First-principles data

At the HSE06+D3 level, tetragonal LaBiOS2 shows a V/N of 22 Å3/atom. In the lab, Hg(C5H3N6)2·2H2O (P21/c) shows a volume of 10.88 Å³/atom (296 K, diffraction). According to r²SCAN+rVV10, monoclinic Hg(C5H3N6)2·2H2O [P21/c] has a V/N of 10 Å3/atom. At the HSE06 level, NbVO4 [Pbcn] shows a V/N of 11 Å3/atom. According to r²SCAN+rVV10, stannite Ag2ZnSiSe4 [I-42m] has a V/N of 24 Å3/atom. In experiments on As2S3 (P-1), the volume is 24.42 Å³/atom (diffraction). At the r²SCAN+rVV10 level, anorpiment (As2S3) shows a V/N of 25 Å3/atom. At the r²SCANh level, monoclinic La24BiGa7O48 [Cm] shows a V/N of 16 Å3/atom. According to r²SCAN+rVV10, tetragonal HfTaSi [I4/mmm] has a V/N of 18 Å3/atom. According to r²SCAN, tetragonal CaPd2Si2 [I4/mmm] has a V/N of 17 Å3/atom. Experimentally, Co2Si(P2O7)2 (C2/c) has a volume of 11.89 Å³/atom (293 K, diffraction). According to r²SCAN+U, monoclinic Co2Si(P2O7)2 [C2/c] has a V/N of 12 Å3/atom. According to r²SCAN, Ta54C [P4/mmm] (no spin) has a V/N of 18 Å3/atom. According to r²SCAN, cubic VIr31 [Pm-3m] (without spin polarization) has a V/N of 14 Å3/atom. According to r²SCAN, Sc4PS3 [I4/mmm] has a V/N of 18 Å3/atom. According to HSE06, orthorhombic Ra2Nb2O7 [Cmcm] has a V/N of 15 Å3/atom. According to r²SCAN+rVV10, Cu2CdSnSe3S [Cm] has a V/N of 23 Å3/atom. Experimentally, Tl3TaS4 (I-43m) has a volume of 28.20 Å³/atom (diffraction). At the r²SCAN+rVV10 level, cubic Tl3TaS4 [I-43m] shows a V/N of 28 Å3/atom. According to r²SCAN, orthorhombic TiCu3Al [Cmcm] has a V/N of 13 Å3/atom.